Simulation summary

Q: What does HSE06 give for Nb at the Sc position in ScAg2Sb (P4/mmm, tetragonal) (on 1 of 8 sublattice sites)?
A: The density of states within about 0.4 eV of the Fermi energy is 0.263 states/eV per atom.

Q: What does LDA give for Ni at the Co position in YCoGa5 (P4/mmm, tetragonal) (on 1 of 4 sublattice sites) (remark: doubtful: it includes the strain energy of another functional's geometry)?
A: The substitution energy E_sub is 0.09 eV.

Q: What does r2SCAN give for Sb at the Te position in ordered K0.5Na0.5CuTe (P-3m1, trigonal) (on 1 of 8 sublattice sites)?
A: The calculated occupied-unoccupied gap is 0.000 eV.

Q: What does r²SCAN+rVV10 give for the neutral S vacancy (site 1 of 3) in ordered PtS0.75Te1.25 (P3m1, trigonal) (36-atom host supercell, chemical potentials taken from the elemental phases)?
A: The E_f is 1.75 eV.

Task: estimate the PBEsol result for Ga at the Zn position in Ba2ZnAs2 (C2/c, monoclinic) (on 1 of 6 sublattice sites).
Answer: a 9.430 Å, cell length b 13.33 Å, c 6.517 Å, average bond length at the dopant site (4 nearest neighbors) 2.565 Å and change in cell volume per atom -0.016 %

Q: What does PBEsol give for the (001) TiRuO4 surface (P2_1/c, monoclinic) (slab thickness = 4.9 Å)?
A: The density of states within about 0.2 eV of the Fermi energy is 0.374 states/eV per atom.

Q: What does r2SCAN give for As at the Se position (next to 4 Ca) in BaCa2MgSe4 (Cmcm, orthorhombic) (on 1 of 16 sublattice sites)?
A: The total magnetic moment per cell is 1 μ_B and the largest local magnetic moment (spin contribution) is 0.547 μ_B.

Q: What does PBEsol give for the (110) RuPtNi2Al4 surface (P4mm, tetragonal) (slab thickness = 4.2 Å) (remark: doubtful)?
A: The density of states within about 0.2 eV of the Fermi energy is 0.579 states/eV per atom.

Task: estimate the HSE06 result for a neutral O self-interstitial in rutile HfO2 (simulation box of 24 atoms).
Answer: calculated widest band gap in the vicinity of the Fermi level 5.840 eV and calculated occupied-unoccupied gap 5.840 eV
As measured, undoped HfO2 (P21/c) has a band gap of 5.9 eV.

Task: estimate the PET-MAD-S 1.6 (machine-learned potential) result for La4Y4Sc (I4/mmm, tetragonal).
Answer: volume per atom 34.1 Å^3/atom

Q: What does r2SCAN give for Nd at the La position in Ba2LaNbO6 (C2/m, monoclinic) (on 1 of 4 sublattice sites)?
A: The total magnetic moment per cell is 3 μ_B and the largest local magnetic moment (spin contribution) is 2.898 μ_B.

Task: estimate the r²SCAN+SOC result for LaGa3 (C2/m).
Answer: calculated energy band gap 0.00 eV

Q: What does HISS give for BaMg2Bi2 (I4/mmm)?
A: The calculated minimum vertical band gap is 1.018 eV and the reciprocal of the direction-averaged inverse hole effective mass is 0.175 m₀.

Task: estimate the HSE06 result for the neutral Ge vacancy (next to 2 Ge and 8 Mo) in VMo4Ge3 (C2/c, monoclinic) (32-atom host supercell, chemical potentials taken from the elemental phases) (remark: doubtful: it includes the strain energy of another functional's geometry).
Answer: E_f 1.26 eV

Task: estimate the r2SCAN result for the (100) ordered In0.5Al0.5S surface (C2, monoclinic) (slab thickness = 10.0 Å).
Answer: electron affinity 3.16 eV

Task: estimate the PBEsol result for V3W6Cr2 (C2/m).
Answer: heat of formation -0.04 eV atom⁻¹

Q: What does PBEsol+DMFT give for the (100) surface of HfMn4As2 (P42/mnm) (6.9 Å film)?
A: The calculated energy band gap is 0.00 eV.

Q: What does OFR2 give for the (001) HfGe surface (Fm-3m, cubic) (slab thickness = 5.4 Å) (remark: doubtful: it includes the strain energy of another functional's geometry)?
A: The specific surface energy is 1.14 J m⁻².

Q: What does r2SCAN give for Y3UBi4 (Pm-3m, cubic)?
A: The volume per atom is 32.3 Å^3/atom.

Q: What does PBEsol give for Pb at the In position in Au5In (R32, rhombohedral) (on 1 of 4 sublattice sites) (remark: doubtful)?
A: The density of states within about 0.4 eV of the Fermi energy is 0.338 states/eV per atom.

Task: estimate the optPBE-vdW result for a neutral Se self-interstitial in ordered CdS0.25Se0.75 (Amm2, orthorhombic) (32-atom host supercell, chemical potentials taken from the elemental phases) (remark: doubtful: it includes the strain energy of another functional's geometry).
Answer: E_f 1.83 eV

Q: What does r2SCAN give for a neutral Pt vacancy (site 4 of 4) in NbPt9Zn2 (P4/mmm) (24-atom cell)?
A: The mean outward displacement of first-shell atoms from the defect site is -0.039 Å and the displacement d_max of the most displaced host atom is 0.091 Å.

Q: What does PBEsol+DMFT give for Y at the In position in Ti3InN (Pm-3m, cubic) (on 1 of 8 sublattice sites)?
A: The largest lasting magnetic moment of any d shell in the paramagnetic regime is 0.263 μ_B and the max. d-shell μ_inst is 1.618 μ_B.

Task: estimate the HSEsol result for the (001) MgYGe surface (I4/mmm, tetragonal) (slab thickness = 22.7 Å).
Answer: density of states within about 0.2 eV of the Fermi energy 0.247 states/eV per atom

Task: estimate the EV93 result for the (101) surface of Zr2Co2Au (P4/mbm) (10.3 Å film).
Answer: density of states within about 0.2 eV of the Fermi energy 0.816 states/eV per atom

Task: estimate the r2SCAN result for hcp Ni (P63/mmc).
Answer: density of states within about 0.4 eV of the Fermi energy 1.404 states/eV per atom, spin polarization near EF -78.32 % and largest local magnetic moment (spin contribution) 0.719 μ_B
Experiment gives Ni (Fm-3m) an ordered moment of 0.6 μB (for Ni, reduced to saturation at 0 K).

Task: estimate the TASK result for neutral Al on the Ga site in PtGaAl4 (Fddd, orthorhombic) (simulation box of 24 atoms).
Answer: density of states within about 0.4 eV of the Fermi energy 0.216 states/eV per atom

Q: What does WC give for the (10-10) AgAlSe2 surface (R-3m, rhombohedral) (slab thickness = 6.4 Å) (remark: doubtful: it includes the strain energy of another functional's geometry)?
A: The specific surface energy is 0.24 J m⁻².

Q: What does PBEsol give for Ge at the Al position in VMnFeAl (F-43m, cubic) (on 1 of 8 sublattice sites)?
A: The density of states within about 0.4 eV of the Fermi energy is 0.786 states/eV per atom, the spin polarization near EF is -49.85 %, the total magnetic moment per cell is 6.536 μ_B and the largest local magnetic moment (spin contribution) is 0.711 μ_B.

Task: estimate the MACE-MPA-0 (machine-learned potential) result for a neutral Ni-on-Si antisite in orthorhombic TiNiSi (Pnma) (24-atom cell, from the pure elements).
Answer: E_f 2.04 eV

Task: estimate the PET-OMAD-S (machine-learned potential) result for a neutral Cl vacancy (site 2 of 3) in Hg2AsCl2 (C2/m) (40-atom cell, from the pure elements) (remark: doubtful: a label or description may not fit the structure that was computed).
Answer: E_f 1.03 eV

Task: estimate the PBEsol+DMFT result for neutral N on the C site in KNiAu3C6N6 (P312, trigonal) (simulation box of 34 atoms).
Answer: largest lasting magnetic moment of any d shell in the paramagnetic regime 1.786 μ_B and max. d-shell μ_inst 1.864 μ_B